DFT results

Crystal  Space group  System  Method  Mean atomic volume [A^3/atom]  experiment
kochkarite (PbBi4Te7)  P-3m1  -  PET-OMAD-S+D3(BJ) (machine-learned potential)  31.6  -
Cu1 K1 O1  I4/mmm  -  PET-OMAD-S (machine-learned potential)  19.2  volume 19.82 Å³/atom (diffraction)
NbMo3O8  Cmmm  -  GGA-PBEsol  11.1  -
ordered Sn0.5Si0.5O2  P-421m  -  MACE-MPA-0 (machine-learned potential)  10.2  -
Ge2 Nb1 Si2 Ti1  C2  -  PET-OMat-S (machine-learned potential)  15.4  -
Fe1 Ir1  R-3m  -  MACE-MPA-0 (machine-learned potential)  13.4  -
Mo4 Ta1 Ti1 W2  R-3m  +0.5% (0001) biaxial strain  GGA-PBEsol  15.7  -
Cu1 O2 Sn1  I4mm  -  PBE+D3(BJ)  15.7  -
ordered Ba0.5Sr0.5TiO3  I4mm  -  GGA-PBE  12.9  -
ZnO  P42/mmc  -  DFT-LDA  11.5  ZnO (P63mc): volume 11.80 Å³/atom (diffraction)
Ga3 La1 Pd2  P6/mmm  +2.4% (10-10) biaxial strain  GGA-PBEsol  18.4  unstrained Ga3 La1 Pd2 (P6/mmm): volume 18.29 Å³/atom (diffraction)
Ba2 O6 S1 Sr1  Fm-3m  -  PET-MAD-S 1.6 (machine-learned potential)  13.6  -